First-principles data

ordered PbSe0.5Te0.5 [P4/nmm, #129]; r2SCAN+rVV10; calculated band gap 0.63 eV; vs measured: PbSe0.5Te0.5 (alloy, Fm-3m): band gap 0.3 eV (300 K, optical gap)